Q: What does phonons at Γ and the response to a field (r2SCAN+rVV10) give for defect chalcopyrite ZnGa2Te4 (I-4) (temperature: 300, bands: hse06, carriers: electrons, doping: 19)?
A: The total (electronic + ionic) dielectric constant passed to AMSET is 11.6 and the effective PO phonon energy ħω_PO is 24 meV.

Q: What does r²SCAN give for KAlS2 (R-3m)?
A: The net spin moment is 0.00 μ_B/atom.

Q: What does r²SCAN give for Zr2Fe3Ni (R-3m)?
A: The atomic volume is 14.5 Å3/atom.

Task: estimate the PBEsol with the coupling to phonons result for Li4H (R-3m).
Answer: electronic specific heat coefficient γ 6.26 mJ/(mol K²)

Task: estimate the r2SCAN+rVV10 result for NaBaP (P-62m).
Answer: net spin moment 0.00 μ_B/atom

Task: estimate the r2SCAN+rVV10 result for Y2SeI2 (P-3m1).
Answer: E_f -1.75 eV atom⁻¹

Task: estimate the optB86b-vdW result for BaPtTe2 (Cmcm).
Answer: E_f -0.90 eV atom⁻¹

Task: estimate the PBEsol, harmonic result for Cs3BiBr6 (cesium hexabromobismuthate(III)) (P42/m).
Answer: lowest zone-centre optic phonon wavenumber calculated with PBEsol (negative when imaginary) 13 cm^-1, PBEsol maximum zone-center phonon frequency without the nonanalytic term 154 cm^-1, lowest phonon frequency at cell-doubling q-points (PBEsol, negative if imaginary) 11 cm^-1, PBEsol minimum phonon frequency ω_min (negative if imaginary, otherwise set to 0) 0 cm^-1, PBEsol highest phonon frequency ω_max 163 cm^-1 and PBEsol mean phonon frequency ⟨ω⟩ 68 cm^-1

Task: estimate the r2SCAN+rVV10 result for YBiTe6 (Amm2).
Answer: atomic volume 30.7 Å3/atom

Q: What does r2SCAN, static, by perturbation theory give for hexagonal rubidium hexafluorogermanate (P63mc)?
A: The static powder SHG coefficient is 0.06 pm/V and the zero-frequency NLO coefficient d for co-polarized fields, maximized over direction is 0.07 pm/V.

Task: estimate the r²SCAN result for RbVB2O6 (Pna21).
Answer: maximum electromechanical coupling coefficient k_t² 2.8 %, maximum longitudinal piezoelectric strain coefficient 9.4 pC/N, maximum longitudinal piezoelectric constant e33 0.41 C/m², largest thin-film transverse piezoelectric coefficient e31,f 0.50 C/m², largest g33 over all crystal orientations 90.0 mV m/N and largest ratio of the squared effective piezoelectric coefficient e31,f to the absolute permittivity 2.4 GPa

Task: estimate the r2SCAN+rVV10 result for RbAgTe (P4/nmm).
Answer: electron effective mass 0.18 mₑ

Task: estimate the GGA-PBEsol result for ZrCd (P4/mmm).
Answer: ω_log 12.6 meV and λep⟨(ħω)²⟩ 82 meV²

Q: What does r²SCAN give for Ho3ScAs4 (Pm-3m) (remark: 4f moments left out)?
A: The net spin moment is 0.00 μ_B/atom.

Task: estimate the r²SCAN result for Y2In4O9 (P-3).
Answer: atomic volume 13.3 Å3/atom

Q: What does r²SCAN give for CaPtGa2 (Cmcm)?
A: The net spin moment is 0.00 μ_B/atom.

Task: estimate the GGA-PBEsol result for Sr2Zn3 (Cmcm).
Answer: E_f -0.18 eV atom⁻¹

Task: estimate the r2SCAN+rVV10 result for AgSb2Se3Br (P21/m).
Answer: atomic volume 26.5 Å3/atom

Q: What does r²SCAN give for PdPo3Te2 (P-3m1)?
A: The atomic volume is 30.5 Å3/atom.

Task: estimate the a learned potential, which relaxed it where DFT didn't result for Mo2SiC (P63/mmc).
Answer: MLFF-relaxed volume 12.62 Å3/atom, formation energy from geometry optimization with a machine learning interatomic potential alone -0.109 eV atom⁻¹ and energy above the convex hull after relaxation with a machine-learned potential alone 185 meV per atom

Q: What does r2SCAN+rVV10 give for InCr3S6 (C2/m)?
A: The atomic volume is 18.8 Å3/atom.

Task: estimate the r2SCAN+rVV10 result for SnO2 (C2/m).
Answer: atomic volume 12.6 Å3/atom
As measured, SnO2 (P42/mnm) has a volume of 11.92 Å³/atom (diffraction).

Q: What does r²SCAN give for LiLa2SbO6 (R-3)?
A: The atomic volume is 12.6 Å3/atom.
Experiment gives LiLa2SbO6 (P21/c) a volume of 12.81 Å³/atom (diffraction).

Task: estimate the r2SCAN+rVV10 result for LiCoTi2O6 (R3).
Answer: E_f -2.69 eV atom⁻¹

Q: What does r²SCAN give for AcZnPO (P4/nmm)?
A: The volumetric mass density is 7.24 g/cm3, the ΔE vs. competing phases is -126 meV per atom and the atomization energy per atom is 4.87 eV atom⁻¹.

Task: estimate the r2SCAN+rVV10 result for Cd2ZnTeO6 (R3).
Answer: electron effective mass 0.24 mₑ

Q: What does r²SCAN give for RaIF (P4/nmm)?
A: The net spin moment is 0.00 μ_B/atom.

Q: What does PBEsol, at 300 K with vibrations give for La2Yb2Sb3 (I213)?
A: The PBEsol volume at room temperature including vibrational effects is 29.98 Å3/atom.

Task: estimate the r²SCAN result for Mg6AuGa2 (P-62m).
Answer: net spin moment 0.00 μ_B/atom

Q: What does r2SCAN+D4 give for 1T-Lu2CCl2?
A: The E_f is -1.87 eV atom⁻¹.

Q: What does HSE give for Hg2Te3O8 (C2/c)?
A: The calculated Eg is 3.45 eV.

Q: What does r²SCAN give for K2TlAsOS2 (Cm)?
A: The volumetric mass density is 3.80 g/cm3, the ΔE vs. competing phases is 75 meV per atom and the atomization energy per atom is 3.26 eV atom⁻¹.